formula, space group, system, functional, result, experiment
HgMnSSe, "R3m, No. 160", in the unit cell of CdMnSSe, DFT (LDA), DOS within ~0.2 eV of EF 0.546 states/eV per atom; mean Fermi speed 4.160 10⁵ m/s; spin polarisation of the electronic states near the Fermi level 2.04 %; highest spin magnetic moment among all atomic sites 3.374 Bohr magnetons, -
Fe2PtCo, "Pmmm, No. 47", in the unit cell of Fe2PtPd, PW91, DOS within ~0.2 eV of EF 1.061 states/eV per atom; mean Fermi speed 2.965 10⁵ m/s; spin polarisation of the electronic states near the Fermi level -68.37 %; highest spin magnetic moment among all atomic sites 2.822 Bohr magnetons, -
ordered Hf0.5Zr0.5S2, "P-3m1, No. 164", -, PET-MAD-S 1.6+D3(BJ) (machine-learned potential), mean atomic volume 22.5 Å3/atom, -
BaSnS2, "P2_1/c, No. 14", -, DFT-PBEsol, mean atomic volume 28.1 Å3/atom, volume 28.57 Å³/atom (diffraction)
calcite-type AlBO3, R-3c, -1.5% biaxial strain in the (0001) plane, PET-OMat-S (machine-learned potential), E_strained − E_unstrained 6.189 meV per atom; average in-plane stress (tensile positive) -8.470 GPa, -
ordered In0.25Al0.75N, "P3m1, No. 156", -2% biaxial strain parallel to (0001), DFT-PBEsol, a-axis length 3.143 Å; c 21.16 Å; density 4.620 g cm⁻³; average nearest-neighbor distance 1.905 Å; shortest bond length from Al to its first coordination sphere 1.865 Å; longest Al–X distance (X = first-shell neighbor) 1.914 Å, -
Al2Ge4O11, "P-1, No. 2", -, PBE0@PBE, calculated band gap Eg 4.99 eV, -
orthorhombic indium monosulfide, "Pnnm, No. 58", under 1 GPa, DFT-PBEsol, static εr 21.0, -